First-principles data

## CrNbS4 (space group Cm), 2D sheet, 2 ML
PBE+D3(BJ) results
cleavage energy: 0.58 J/m²

## NaAgClBr (space group R3m), (11-20) surface plane, d_slab = 6.1 Å
DFT (PBEsol) results
surface energy: 0.25 J/m²

## niobium diselenide (NbSe2), neutral V_Se center in a sheet, supercell of 36 atoms
DFT-LDA results
computed gap between filled and empty levels: 0.000 eV

## In3AlGa2N6 (space group Cm)
DFT-LDA results
remark: doubtful: it includes the strain energy of another functional's geometry
energy of mixing from InGaN2 and InAlN2 in the Cm structure: -1.883 meV/atom

## γ-TiCu (space group P4/nmm), neutral Ti vacancy, 32-atom cell, Ti-rich
DFT (PBE) results
formation energy: 2.78 eV

## A15 Mo3Ir
DFT (PBEsol) results
density of states within about 0.4 eV of the Fermi level: 1.075 states/eV per atom

## NbWSi4, thin film exposing the (100) face, ~8 Å thick ({001} of the parent tetragonal lattice), outermost Si replaced by As
DFT (PBEsol) results
work function: 4.76 eV

## AuCuSb (space group Pmm2)
WC results
computed band gap: 0.00 eV

## ordered Mg0.5Zn0.5Se (space group P6_3mc), (10-10) surface plane, d_slab = 3.5 Å
SevenNet-l3i5 (machine-learned potential) results
surface energy: 0.31 J/m²

## Ba4Zr2HfPbO12 (space group I4/mmm)
DFT (PBEsol) results
volume: 14.8 Å³ per atom

## PbSnSe2Te (space group R3m)
rev-vdW-DF2 results
formation energy: -0.28 eV per atom

## TaVSe8 (space group P422)
RPBE results
magnetic moment: 0.07 μB per atom

## Mo4AlS8 (space group I-4m2)
DFT (r2SCAN) results
lattice constant a: 6.915 Å
lattice constant c: 9.778 Å

## Sb2STe2 (space group C2/m)
DFT (PBE) results
volume: 32.4 Å³ per atom

## InGaAl2O6 (space group Cm), neutral V_Al center (6-fold site), supercell of 30 atoms
vdW-DF2 results
net spin moment of the cell: 3 μB
largest spin moment on one atom: 0.689 μB

## LiSrB3S6 (space group Cc)
PET-OMAD-S (machine-learned potential) results
formation energy: -0.91 eV per atom

## fergusonite YNbO4 (space group C2/c)
DFT (r2SCAN) results
volume: 12.3 Å³ per atom
observed: volume 12.36 Å³/atom (diffraction)

## gallia (Ga2O3) (space group P-1), neutral V_O center (site 3 of 3), gallium-rich, 30 atoms/cell
DFT (PBE) results
formation energy: 1.14 eV

## zinc-blende CdTe (space group F-43m), (110) surface, 6.9 Å film
DFT (PBE) results
ionization energy: 5.18 eV
observed: ionisation energy 5.79 eV (single crystal, (110) face, 1x1 surface)

## rhombohedral bismuth triselenide, 2D sheet, 1 layer thick
DFT-LDA results
cleavage energy: 0.29 J/m²

## Zr2InC MAX phase (space group P6_3/mmc), Al_In center, 25% Al substitution
revTPSS results
density of states within about 0.4 eV of the Fermi level: 0.346 states/eV per atom

## TiIrO4 (space group Cmmm), (0 1 0) surface plane, d_slab = 6.5 Å
PW91 results
work function: 6.25 eV

## Au (space group Fm-3m), (111) surface, 4.7 Å film
PBE+D3 results
remark: doubtful: it includes the strain energy of another functional's geometry
surface energy: 1.41 J/m²
observed: Au (Fm-3m): mean surface energy 1.41 J/m² (at melting point, in vacuum, zero creep)

## ε-cobalt monosilicide, (0 0 1) surface plane, d_slab = 8.8 Å
DFT (PBEsol) results
work function: 4.59 eV
observed: CoSi (P213): work function 4.87 eV (polycrystal)

## In2NP (space group R3m), neutral V_In center (next to 4 P), supercell of 32 atoms
DFT (PBE) results
remark: doubtful
net spin moment of the cell: 0.481 μB
largest spin moment on one atom: 0.086 μB

## CdMnTe2 (space group P-3m1), (10-10) surface, 14.7 Å film
DFT (PBE) results
remark: not the ground state
density of states within about 0.2 eV of the Fermi level: 0.304 states/eV per atom
spin polarisation near the Fermi level: 0.67 %
largest spin moment on one atom: 4.216 μB

## TiNbO4 (space group Cmmm), (0 1 0) surface plane, d_slab = 10.1 Å
DFT (PBEsol) results
mean distance to the nearest neighbour: 1.930 Å
distance between the film's outermost nuclei: 9.308 Å
shortest distance between two atoms: 1.825 Å

## Ga3AsN2 (space group Cmc2_1), (1 1 0) surface plane, d_slab = 10.3 Å
DFT (PBEsol) results
electron affinity: 4.25 eV

## HfNi2GaAs (space group I4mm), (1 0 0) surface plane, d_slab = 3.8 Å
DFT (PBE) results
surface energy: 1.26 J/m²

## TiMoTe4, Bi_Ti center in a sheet, 25% Bi substitution
DFT-LDA results
work function: 5.10 eV

## SnSSe (space group Cm)
LAK results
computed smallest direct gap: 1.423 eV

## rutile-type ruthenium oxide
WC results
density of states within about 0.2 eV of the Fermi level: 0.558 states/eV per atom